Calculations on rhombohedral Ta<sub>4</sub>Mo<sub>2</sub>RuCo [R-3m] (under biaxial strain of -2% in the (0001) plane) with PBE yield a magnetic moment of 0.14 Bohr magnetons per atom. Calculations on cubic Sr<sub>2</sub>ZnReO<sub>6</sub> [Fm-3m] with PBEsol yield a magnetic moment of 0.09 Bohr magnetons per atom. With r2SCAN, we obtain for Sr3Ni2O5F2 [I4/mmm] a magnetic moment of 0.17 Bohr magnetons per atom. With r²SCAN+rVV10, we obtain for LiNbO3-type manganese metastannate a magnetic moment of 0.00 Bohr magnetons per atom. With r2SCAN, we obtain for hexagonal Cr<sub>3</sub>ZnInO<sub>8</sub> [P6<sub>3</sub>mc] a magnetic moment of 0.54 Bohr magnetons per atom. Experiment gives Co (Fm-3m) a saturation moment per atom of 1.7 μB (close-packed cubic). Calculations on Co [Fm-3m] with PBE yield a magnetic moment of 1.63 Bohr magnetons per atom. Calculations on orthorhombic FeCoPdAu [Pmmm] with PBEsol yield a magnetic moment of 1.27 Bohr magnetons per atom. Calculations on tetragonal TaVO<sub>4</sub> [P-42<sub>1</sub>m] (AFM, alternating (100) planes) with LDA yield a magnetic moment of 0.00 Bohr magnetons per atom. Calculations on VSnS2Se2 [P3m1] (-1.6% biaxial strain in the (0001) plane) with r²SCAN+rVV10 yield a magnetic moment of 0.18 Bohr magnetons per atom. With PBE, we obtain for hexagonal HfNi<sub>6</sub>Ge<sub>4</sub>Si<sub>2</sub> [P6/mmm] a magnetic moment of 0.00 Bohr magnetons per atom. Calculations on Co2RuPtCu4 [P4mm] with PBE yield a magnetic moment of 0.29 Bohr magnetons per atom. Calculations on monoclinic Mo<sub>3</sub>NbO<sub>8</sub> [P2/m] with r2SCAN yield a magnetic moment of 0.58 Bohr magnetons per atom. Calculations on monoclinic Y<sub>3</sub>Pd<sub>4</sub>FeSn<sub>5</sub> [C2/m] with PBE yield a magnetic moment of 0.17 Bohr magnetons per atom. With PBE, we obtain for cubic Mn<sub>6</sub>Rh<sub>7</sub>Ga<sub>16</sub> [Fm-3m] a magnetic moment of 0.67 Bohr magnetons per atom. In experiments on Fe0.5Pd0.5 (alloy, Fm-3m), the saturation moment per atom is 1.604 μB. With r2SCAN, we obtain for L10 FePd [P4/mmm] a magnetic moment of 1.74 Bohr magnetons per atom. With r2SCAN, we obtain for Co3RhAl4 [Im-3m] (on the lattice of Ru3RhAl4) a magnetic moment of 0.18 Bohr magnetons per atom.